Simulation summary

r²SCAN run on Ba2SrRuO6 (I4/m, tetragonal) (remark: not the ground state; without LO-TO splitting) finished: highest phonon wavenumber at q = 0 (without LO–TO splitting) = 737 cm^-1
AM05 run on BaRu2C2 (I4/mmm, tetragonal) (remark: without LO-TO splitting) finished: highest phonon wavenumber at q = 0 (without LO–TO splitting) = 547 cm^-1
GGA-PBEsol run on CoPt2NiSi2 (R3m), +0.75% biaxial strain in the (0001) plane (remark: without LO-TO splitting) finished: highest phonon wavenumber at q = 0 (without LO–TO splitting) = 384 cm^-1
r²SCAN run on Fe2Se3 (R-3c, rhombohedral) (remark: without LO-TO splitting) finished: highest phonon wavenumber at q = 0 (without LO–TO splitting) = 300 cm^-1
MACE-MPA-0 (machine-learned potential) run on MgSc2Se (R-3m, rhombohedral) (remark: without LO-TO splitting) finished: highest phonon wavenumber at q = 0 (without LO–TO splitting) = 251 cm^-1
r²SCAN run on Ca3Cd2Cu2As4 (P-3m1, trigonal), on the lattice of Ca3Mg2Cu2As4 (remark: without LO-TO splitting) finished: highest phonon wavenumber at q = 0 (without LO–TO splitting) = 247 cm^-1
PET-MAD-S 1.6 (machine-learned potential) run on Mg2NiN2 (C2/m) (remark: without LO-TO splitting) finished: highest phonon wavenumber at q = 0 (without LO–TO splitting) = 703 cm^-1
r²SCAN run on PbCr2O6 (P-31m) (remark: without LO-TO splitting) finished: highest phonon wavenumber at q = 0 (without LO–TO splitting) = 624 cm^-1
GGA-PBEsol run on ScRh2NiB (P4/mmm), +3% biaxial strain in the (110) plane, other dimensions held (remark: without LO-TO splitting) finished: highest phonon wavenumber at q = 0 (without LO–TO splitting) = 547 cm^-1
r²SCAN run on AgF (P63/mmc), +2.4% biaxial strain in the (0001) plane, other dimensions held (remark: without LO-TO splitting) finished: highest phonon wavenumber at q = 0 (without LO–TO splitting) = 318 cm^-1
HISS run on NbPt2 (Immm, orthorhombic), +1% uniaxial strain along [010] (remark: without LO-TO splitting) finished: highest phonon wavenumber at q = 0 (without LO–TO splitting) = 204 cm^-1
SevenNet-l3i5 (machine-learned potential) run on cubic BaSi2 (remark: without LO-TO splitting) finished: highest phonon wavenumber at q = 0 (without LO–TO splitting) = 231 cm^-1; vs experiment: BaSi2 (orthorhombic, Pnma): highest zone-centre phonon 486 cm⁻¹ (film, Raman microscopy)
GGA-PBEsol run on cubic BAs (F-43m), -1.5% uniaxial strain along [001] (remark: without LO-TO splitting) finished: highest phonon wavenumber at q = 0 (without LO–TO splitting) = 698 cm^-1; vs experiment: unstrained BAs (zinc blende, F-43m): highest zone-centre phonon 698 cm⁻¹ (single crystal, 294 K, Raman spectroscopy)
GGA-PBEsol run on La4Ga4SeS (C2/m, monoclinic) (remark: without LO-TO splitting) finished: highest phonon wavenumber at q = 0 (without LO–TO splitting) = 247 cm^-1
GGA-PBEsol run on Pb3Sn2Se5 (R-3m, rhombohedral) (remark: without LO-TO splitting) finished: highest phonon wavenumber at q = 0 (without LO–TO splitting) = 154 cm^-1
SevenNet-l3i5 (machine-learned potential) run on Cs2KRbAu2P2 (Pm, monoclinic), at 2 GPa (remark: without LO-TO splitting) finished: highest phonon wavenumber at q = 0 (without LO–TO splitting) = 311 cm^-1
GGA-PBEsol run on Ca2SnGeSe4 (P2/m), -1.5% biaxial strain in the (001) plane (remark: without LO-TO splitting) finished: highest phonon wavenumber at q = 0 (without LO–TO splitting) = 225 cm^-1
PET-MAD-S 1.6 (machine-learned potential) run on ScPdSn (P63mc, hexagonal) (remark: without LO-TO splitting) finished: highest phonon wavenumber at q = 0 (without LO–TO splitting) = 235 cm^-1
r²SCAN run on Pb4MgS3Se2 (I4mm, tetragonal) (remark: without LO-TO splitting) finished: highest phonon wavenumber at q = 0 (without LO–TO splitting) = 285 cm^-1
GGA-PBEsol run on Cd2HgZnSe3S (Pmm2, orthorhombic) (remark: without LO-TO splitting) finished: highest phonon wavenumber at q = 0 (without LO–TO splitting) = 266 cm^-1
PET-OMat-S (machine-learned potential) run on Hf2Cu2Si2AsP (P4mm) (remark: without LO-TO splitting) finished: highest phonon wavenumber at q = 0 (without LO–TO splitting) = 303 cm^-1
GGA-PBEsol run on CaCu2SiSe4 (I-42m) (remark: without LO-TO splitting) finished: highest phonon wavenumber at q = 0 (without LO–TO splitting) = 407 cm^-1
r²SCAN+D3(BJ) run on Mo3SSe4Te (Cm, monoclinic), -3.6% biaxial strain in the (100) plane (remark: without LO-TO splitting) finished: highest phonon wavenumber at q = 0 (without LO–TO splitting) = 410 cm^-1
r²SCAN run on MgLa2SiO6 (I4/m), +2.4% biaxial strain in the (001) plane (remark: without LO-TO splitting) finished: highest phonon wavenumber at q = 0 (without LO–TO splitting) = 758 cm^-1